DFT results

Na2ScO6Cl in #148 by RPA@r2SCAN → formation energy -1.1 eV/atom
orthorhombic perovskite LaScO3 by G0W0+BSE → refractive index at 589 nm with excitons 2.077; vs experimental value: LaScO3 (Pnma): refractive index 2.11 (film, ellipsometry at 400 nm)
Ba2V2O7 in #12 by r²SCAN → static dielectric constant 10; vs experimental value: Ba2V2O7 (P-1): static permittivity 7 (ceramic, microwave frequency, sintered at 950 C)
YLu2TaO7 in #63 by r2SCAN+D3(BJ) (remark: doubtful) → mean electron effective mass 1.19 m_e